ordered TaSnS3Te0.5Se0.5 (space group No. 156)
functional: rVV10
computed electronic band gap: 0.00 eV

Cd6SSe2Te3 (space group C2)
functional: PET-OMAD-S (machine-learned potential)
formation energy per atom: -0.35 eV atom⁻¹

BaMnPAs (space group No. 139)
functional: GGA-PBE
highest spin magnetic moment among all atomic sites: 3.539 μB

VWSi4 (space group Cmmm), +1% uniaxial strain along [100]
functional: LDA
DOS within ~0.2 eV of E_F: 0.327 states/eV per atom

Fe3Ni6GeSi2 (space group No. 164)
functional: GGA-PBEsol
formation energy per atom: -0.27 eV atom⁻¹

ordered Ga0.5Al0.5As0.5Sb0.5 (space group No. 160)
functional: r²SCAN
average volume per atom: 25.8 Å3/atom

InN (indium mononitride) (space group No. 205)
functional: r²SCAN
lowest zone-center optical phonon frequency (negative if imaginary): 74.47 cm^-1

AgCl (silver monochloride) (space group No. 216)
functional: GGA-PBE
unit-cell parameter a: 6.052 angstrom
crystal density: 4.295 g/cm³
average distance from each atom to its closest neighbor: 2.621 angstrom
minimum first-shell coordination distance d_min of Ag: 2.621 angstrom
longest Ag bond length in the first coordination shell: 2.621 angstrom
measured: AgCl (chlorargyrite, Fm-3m): density = 5.55 g/cm³

BaCdC2O6 (space group No. 166)
functional: GGA-PBEsol
crystal density: 4.535 g/cm³
average distance from each atom to its closest neighbor: 1.555 angstrom
unit-cell parameter a: 5.134 angstrom
length of lattice vector c: 17.79 angstrom
mean bond length between the Cd site and its 6 nearest neighbours: 2.255 angstrom

lithium copper manganese sulfide (LiCuMn4S8) (space group No. 216)
functional: SevenNet-l3i5 (machine-learned potential)
remark: without LO-TO splitting
maximum zone-center phonon frequency (no LO-TO splitting): 442 cm^-1

cubic scandium(III) nitride, (001) in-plane biaxial strain of +1.5%
functional: GGA-PBE
average volume per atom: 11.7 Å3/atom
measured: unstrained ScN (Fm-3m): volume = 10.94 Å³/atom (diffraction)

NiAs-type SnCu, -4.5% axial strain along [0001] at fixed cross-section
functional: LDA
lowest zone-center optical phonon frequency (negative if imaginary): 141.5 cm^-1

ScInN2 (space group R-3m)
functional: revPBE
remark: doubtful: it includes the strain energy of another functional's geometry
formation energy per atom: -0.63 eV atom⁻¹

orthorhombic barium dichloride
functional: r²SCAN
average volume per atom: 29.6 Å3/atom
measured: volume = 29.24 Å³/atom (diffraction)

Be (beryllium) (space group No. 194), (0001) in-plane biaxial strain of +0.8%
functional: GGA-PBEsol
lowest zone-center optical phonon frequency (negative if imaginary): 471.3 cm^-1

tantalum vanadium phosphide (Ta2VP3) (space group No. 174)
functional: GGA-PBEsol
DOS within ~0.2 eV of E_F: 0.486 states/eV per atom

pyrite-type tin(IV) oxide, 2 GPa
functional: PBEsol+D3
electron effective mass: 0.10 m0
measured: SnO2 (P42/mnm) at ambient pressure: electron mass = 0.3 m_e (density-of-states)

ordered AlTa0.5Nb0.5O4 (space group No. 3)
functional: MACE-MPA-0 (machine-learned potential)
B_0: 193 GPa

omega-elemental tantalum
functional: GGA-PBE
average Fermi velocity: 4.468 10⁵ m/s

AgAl (space group P63/mmc), on the lattice of CoAl
functional: WC
remark: doubtful
average Fermi velocity: 7.974 10⁵ m/s

ordered Ge0.5Si0.5O2 (space group No. 113), uniaxial strain ∥ [001]: +0.5%
functional: GGA-PBEsol
average strain perpendicular to the loading direction: -0.165 %

Ta-Re compound TaRe (space group No. 65), uniaxial strain ∥ [010]: +0.5%
functional: LDA
unit-cell parameter a: 3.139 angstrom
lattice parameter b: 4.532 angstrom
length of lattice vector c: 4.396 angstrom
crystal density: 19.50 g/cm³
average distance from each atom to its closest neighbor: 2.701 angstrom
minimum first-shell coordination distance d_min of Ta: 2.701 angstrom

α-titanium (space group No. 194), uniaxial strain ∥ [1-100]: +0.5%
functional: WC
remark: doubtful
average Fermi velocity: 2.501 10⁵ m/s

indium aluminum oxide (InAlO3) (space group No. 155), lattice fixed to that of InGaO3
functional: HSE06
computed electronic band gap: 3.74 eV

ordered Cd0.5Zn0.5Te (space group No. 164)
functional: LDA
average volume per atom: 28.6 Å3/atom

ordered Li0.5Cs0.5Br (space group No. 123)
functional: PET-OMAD-S (machine-learned potential)
formation energy per atom: -1.55 eV atom⁻¹

ordered InSe0.5S0.5, two-dimensional crystal
functional: RPBE
remark: doubtful
electron affinity χ: 4.54 eV

HoCo4C (space group P6/mmm)
functional: GGA-PBE
formation energy per atom: -0.17 eV atom⁻¹

WZrS3Se (space group No. 156), (0001) in-plane biaxial strain of -2.4%
functional: r2SCAN+D3(BJ)
unit-cell parameter a: 3.311 angstrom
length of lattice vector c: 12.55 angstrom
crystal density: 6.272 g/cm³
average distance from each atom to its closest neighbor: 2.489 angstrom
minimum first-shell coordination distance d_min of Se: 2.541 angstrom
longest Se bond length in the first coordination shell: 2.541 angstrom

rubidium nickel zirconium fluoride (Rb2Ni3ZrF12) (space group No. 166)
functional: r²SCAN
highest spin magnetic moment among all atomic sites: 1.760 μB

rhombohedral elemental bismuth (space group No. 166)
functional: GGA-PBE
crystal density: 9.438 g/cm³
average distance from each atom to its closest neighbor: 3.108 angstrom
unit-cell parameter a: 4.584 angstrom
length of lattice vector c: 12.12 angstrom
mean bond length between the Bi site and its 3 nearest neighbours: 3.108 angstrom
measured: density = 9.8 g/cm³ (native bismuth), a = 4.55, c = 11.862 Å (α, rhombohedral, hexagonal axes)

ordered chalcopyrite zinc tin diphosphide, (100) in-plane biaxial strain of +2.4%
functional: PET-OMAD-S+D3(BJ) (machine-learned potential)
E(ε) − E(0): 7.115 meV/atom
mean in-plane normal stress in the tension-positive convention: 2.153 GPa